First-principles data

PBEsol gives orthorhombic Co8SiGe3 in #44 (at p = 16 GPa) a near-Fermi-level density of states (DOS, window half-width ≈ 0.4 eV) of 1.051 states/eV per atom.
PBEsol predicts that a sheet of CdI2 (cadmium diiodide) has a unit cell dimension a of 4.218 Å, a mean nearest-neighbour distance of 2.972 Å, a vertical height h between the lowest and highest atoms of 3.408 Å, a shortest Cd–neighbor distance in the first coordination shell of 2.972 Å and a d_max from Cd to its first coordination shell of 2.972 Å.
PBEsol gives orthorhombic Sc3TaO7 in #20 a unit cell dimension a of 7.205 Å, a length of lattice vector b of 9.990 Å, a unit-cell parameter c of 7.065 Å, a D_calc of 5.588 g/cc, a mean nearest-neighbour distance of 2.015 Å and a shortest Sc–neighbor distance in the first coordination shell of 2.052 Å.
PBE+D3(BJ) gives hexagonal ScNbN2I2 in #187 (-1% uniaxial deformation along [0001]) a unit cell dimension a of 3.550 Å, a unit-cell parameter c of 10.58 Å, a D_calc of 6.036 g/cc, a mean nearest-neighbour distance of 2.275 Å, a shortest I–neighbor distance in the first coordination shell of 2.846 Å and a d_max from I to its first coordination shell of 2.846 Å.
PET-OMat-S (machine-learned potential) gives trigonal Al8N5P3 in #156 an elastic tensor component C44 of 37.82 GPa, a Poisson's ratio (Hill) of 0.313, an empirical Vickers hardness estimate of 7.942 GPa, a longitudinal acoustic velocity (polycrystalline average) of 8.235 km s⁻¹, an isotropic aggregate V_S of 4.299 km s⁻¹ and an elastic Debye temperature θ_D of 596.8 K.
rev-vdW-DF2 gives W4S7Se in P3m1 (-2% uniaxial strain along [11-20]) a unit cell dimension a of 3.180 Å, a unit-cell parameter c of 25.05 Å, a D_calc of 7.961 g/cc, a mean nearest-neighbour distance of 2.418 Å, a shortest S–neighbor distance in the first coordination shell of 2.403 Å and a d_max from S to its first coordination shell of 2.425 Å.
PBE predicts that K3CO3F in R-3c (+1% biaxial strain in the (10-10) plane) has an atomic volume of 17.2 Å3/atom. Experimentally, unstrained K3CO3F (R-3c) has a volume of 16.27 Å³/atom (diffraction).
LDA predicts that monoclinic SiGe in #8 has an atomic volume of 21.9 Å3/atom.
PBE gives trigonal LaGdO2S in #156 a unit cell dimension a of 3.971 Å, a unit-cell parameter c of 6.816 Å, a D_calc of 6.425 g/cc and a mean nearest-neighbour distance of 2.466 Å.
CHGNet 0.3.0 (machine-learned potential) predicts that a sheet of GeS (+0.5% biaxial strain in its plane) has a min. optical phonon freq. at Γ (imag. as negative) of 44.54 1/cm.
rev-vdW-DF2 predicts that Fe2PtNi5 in Pmmm has a total magnetic moment per atom of 1.18 μ_B/atom.
PBEsol gives triclinic Sc3Al2InN6 in #1 (P1 configuration) a directionally averaged hole effective mass (harmonic mean) of 0.508 m_0 and an energy relative to the Cm ordering of -3.696 meV atom⁻¹.
PBE predicts that orthorhombic AgAu2 in #63 (+1% (001) biaxial strain, out-of-plane dimension fixed) (remark: doubtful) has a strain energy of 2.792 meV atom⁻¹.
HSE06@PBE gives cubic LiH (lithium hydride) in #225 (+1% uniaxial deformation along [111]) a theoretical band-gap energy of 3.99 eV.
MACE-MPA-0+D3(BJ) (machine-learned potential) predicts that rhombohedral ZnHfO3 in #161 has a formation energy of -2.84 eV per atom.
PBEsol gives orthorhombic FeSO4 (iron(II) sulphate) in #63 an atomic volume of 11.1 Å3/atom. Experimentally, FeSO4 (Pnma) has a volume of 11.81 Å³/atom (293 K, diffraction).
PBE gives alpha-bismuth orthoniobate (remark: doubtful: it includes the strain energy of another functional's geometry) a formation energy of -2.06 eV per atom.
r2SCAN gives CrNbF6 in I4/mmm (+4.5% biaxial strain in the (001) plane, other dimensions held) a largest local magnetic moment (spin contribution) of 3.764 Bohr magnetons, a strain energy of 45.36 meV atom⁻¹ and an average in-plane normal stress (+ tensile, − compressive) of 8.831 GPa.
PBEsol gives rhombohedral Co3Au3Sn2 in #160 (at p = 6 GPa) a total magnetic moment per atom of 0.47 μ_B/atom.
PBEsol gives Co5Ag2Cu in P3m1 a total magnetic moment per atom of 1.01 μ_B/atom.
PBEsol gives orthorhombic MoReS2Te2 in #44 (biaxially strained by +1% in the (001) plane) an atomic volume of 21.5 Å3/atom.
r2SCAN predicts that orthorhombic PbMg2SeTe2 in #44 has an atomic volume of 35.4 Å3/atom.
PBEsol+U gives orthorhombic LiMnPO4 (lithium manganese(II) phosphate) in #62 (remark: not the ground state) a directionally averaged hole effective mass (harmonic mean) of 2.304 m_0 and a largest local magnetic moment (spin contribution) of 4.673 Bohr magnetons. When it is measured, the ordered moment is 4.29 μB (for Mn).
PBEsol gives monoclinic VCuBr2F in #10 (at p = 2.5 GPa) an atomic volume of 18.7 Å3/atom.
PBEsol predicts that alpha-HGaO2 in Pnma (+0.75% uniaxial strain along [010]) has an atomic volume of 8.2 Å3/atom. Experimentally, unstrained HGaO2 (Pnma) has a volume of 8.19 Å³/atom (diffraction).
SevenNet-0 (machine-learned potential) predicts that zinc blende aluminum monophosphide in #216 (using the GaP cell parameters) has a B_0 of 85 GPa. Measurements on unstrained AlP (F-43m) find a bulk modulus of 95 GPa.
PET-OMat-S (machine-learned potential) gives trigonal AlBNP in #156 a B_0 of 155 GPa.
GLLB-SC predicts that a sheet of BiSbSe3 has a theoretical band-gap energy of 1.27 eV.
PET-OMat-S (machine-learned potential) predicts that rhombohedral CdCu3SnSiO8 in #160 (biaxially strained by -1% in the (0001) plane) has an atomic volume of 11.6 Å3/atom.
PBE gives W4MoN5 in Cm (at 8 GPa) an atomic volume of 10.1 Å3/atom.
r2SCAN gives rhombohedral RbBiF6 (rubidium hexafluorobismuthate) in #148 an effective mass of electrons of 1.16 m_0.
MEAM (force field) predicts that alpha-yttrium (+1.5% uniaxial deformation along [11-20]) (remark: without LO-TO splitting) has a highest Γ-point phonon frequency of 138 1/cm.